PBE+D3(BJ) run on AlCu2GaO4 (P-3m1, #164), neutral gallium on the aluminum site, 32 atoms per supercell finished: computed widest gap near the Fermi level = 1.100 eV, computed gap between filled and empty levels = 1.100 eV; vs lab value: undoped CuAl0.5Ga0.5O2 (alloy, R-3m): band gap 2.84 eV (optical absorption)
PBEsol run on CHfNTi (R3m, #160), substitutional oxygen impurity at the nitrogen site, doped with 25% oxygen finished: density of states within about 0.4 eV of the Fermi level = 0.307 states/eV per atom